rock-salt cesium bromide in Fm-3m, -1.5% biaxial strain parallel to (001)
functional: PBE+D4
remark: without LO-TO splitting
highest Γ-point phonon frequency: 80 cm⁻¹
measured: unstrained CsBr (Pm-3m): highest zone-centre phonon = 76.39 cm⁻¹ (measured phonon dispersion)

As1 Br1 Zn2 in R3m, sheared by +2.25% between the [0001] and [1-100] axes
functional: optB88-vdW
remark: without LO-TO splitting
highest Γ-point phonon frequency: 266 cm⁻¹

Ca2 Ge1 O6 Zr1 in Amm2
functional: r2SCAN+rVV10
remark: without LO-TO splitting
highest Γ-point phonon frequency: 843 cm⁻¹

α-Si3N4 in P31c
functional: r2SCAN
remark: without LO-TO splitting
highest Γ-point phonon frequency: 1037 cm⁻¹
measured: highest zone-centre phonon = 1034 cm⁻¹ (powder, Raman spectroscopy at room temperature)

ordered NaTa₀.₅Nb₀.₅O₃ in R3
functional: SevenNet-0+D3(BJ) (machine-learned potential)
remark: without LO-TO splitting
highest Γ-point phonon frequency: 914 cm⁻¹

Na3LiCl4 in P-43m
functional: PET-OMAD-S (machine-learned potential)
remark: without LO-TO splitting
highest Γ-point phonon frequency: 311 cm⁻¹

MgCdF4 in Cmmm, +3% biaxial strain in the (010) plane
functional: PET-OMAD-S (machine-learned potential)
remark: without LO-TO splitting
highest Γ-point phonon frequency: 461 cm⁻¹

2H-gallium arsenide
functional: PBEsol
remark: without LO-TO splitting
highest Γ-point phonon frequency: 264 cm⁻¹
measured: GaAs (P63mc): highest zone-centre phonon = 267 cm⁻¹ (nanostructure, Raman scattering at room temperature)

calcium tellurate in Cmcm
functional: MACE-MPA-0 (machine-learned potential)
remark: without LO-TO splitting
highest Γ-point phonon frequency: 790 cm⁻¹

Al1 B3 N2 P2 in Amm2
functional: PET-MAD-S 1.6 (machine-learned potential)
remark: without LO-TO splitting
highest Γ-point phonon frequency: 897 cm⁻¹

matlockite-type bismuth oxyiodide
functional: PBE+D3(BJ)
remark: without LO-TO splitting
highest Γ-point phonon frequency: 429 cm⁻¹

aluminum arsenide
functional: PBE
remark: without LO-TO splitting
highest Γ-point phonon frequency: 346 cm⁻¹
measured: highest zone-centre phonon = 363 cm⁻¹ (zinc blende, Raman)

Ag2 Cs2 Se4 Ti1 in P4₂/mcm
functional: PET-MAD-S 1.6 (machine-learned potential)
remark: without LO-TO splitting
highest Γ-point phonon frequency: 321 cm⁻¹

ordered W₀.₅Mo₀.₅S₂ in P-6m2, +1.5% [0001] uniaxial strain
functional: rev-vdW-DF2
remark: without LO-TO splitting
highest Γ-point phonon frequency: 459 cm⁻¹

Cu3Au-type PaIr₃, +2.4% biaxial strain parallel to (001)
functional: PET-MAD-S 1.6 (machine-learned potential)
remark: without LO-TO splitting
highest Γ-point phonon frequency: 155 cm⁻¹

rutile-type vanadium(II) fluoride
functional: PBE
remark: without LO-TO splitting
highest Γ-point phonon frequency: 455 cm⁻¹

ordered Ge₀.₅Si₀.₅O₂ in Cmmm, at the lattice parameters of SnSiO₄
functional: PBE
remark: without LO-TO splitting
highest Γ-point phonon frequency: 691 cm⁻¹

TaSe2, sheet, +1% uniaxial strain in its plane, at right angles to a shortest lattice vector
functional: PET-MAD-S 1.6 (machine-learned potential)
remark: without LO-TO splitting
highest Γ-point phonon frequency: 262 cm⁻¹

marcasite-type ruthenium diarsenide
functional: WC
remark: without LO-TO splitting
highest Γ-point phonon frequency: 301 cm⁻¹

Ge2Ga2Te5 in P-3m1
functional: rVV10
remark: without LO-TO splitting
highest Γ-point phonon frequency: 164 cm⁻¹

Ruddlesden-Popper strontium orthostannate in I4/mmm, -1.2% biaxial strain parallel to (100)
functional: rigid-ion Morse (force field)
remark: without LO-TO splitting
highest Γ-point phonon frequency: 796 cm⁻¹

Ga4Sb3Bi in Amm2
functional: PET-OMAD-S (machine-learned potential)
remark: without LO-TO splitting
highest Γ-point phonon frequency: 208 cm⁻¹

ordered GaTe₀.₅Se₀.₅, two-dimensional (2D) nanosheet, +4.5% uniaxial strain along the shortest lattice vector
functional: PBE
remark: without LO-TO splitting
highest Γ-point phonon frequency: 277 cm⁻¹

WSi in P-6m2
functional: PET-OMat-S (machine-learned potential)
remark: without LO-TO splitting
highest Γ-point phonon frequency: 400 cm⁻¹

Co3NiGe2Si2 in Pm
functional: PET-OMat-S (machine-learned potential)
remark: without LO-TO splitting
highest Γ-point phonon frequency: 393 cm⁻¹

TaNbC2 in P-6m2, on the lattice of TaNbN2
functional: PBEsol
remark: without LO-TO splitting
highest Γ-point phonon frequency: 744 cm⁻¹

lanthanum disilicate in P2₁/m, (001) biaxial strain, ε∥ = +1.5%, ε⊥ = 0
functional: r2SCAN
remark: without LO-TO splitting
highest Γ-point phonon frequency: 1004 cm⁻¹

Ca1 Cd2 Hf1 Sn4 in P4/mmm
functional: rev-vdW-DF2
remark: without LO-TO splitting
highest Γ-point phonon frequency: 167 cm⁻¹

TaOBr3 in C2/m
functional: r2SCAN+D3(BJ)
remark: without LO-TO splitting
highest Γ-point phonon frequency: 826 cm⁻¹

tetragonal tin monophosphide, -2% biaxial strain parallel to (001)
functional: PBE
remark: without LO-TO splitting
highest Γ-point phonon frequency: 243 cm⁻¹

ordered Mg₀.₅Cd₀.₂₅Zn₀.₂₅O in P4mm, +1.6% [110] uniaxial strain
functional: PBEsol
remark: without LO-TO splitting
highest Γ-point phonon frequency: 569 cm⁻¹

δ-tungsten mononitride in P-6m2, at the lattice parameters of WC
functional: PET-OMat-S (machine-learned potential)
remark: without LO-TO splitting
highest Γ-point phonon frequency: 371 cm⁻¹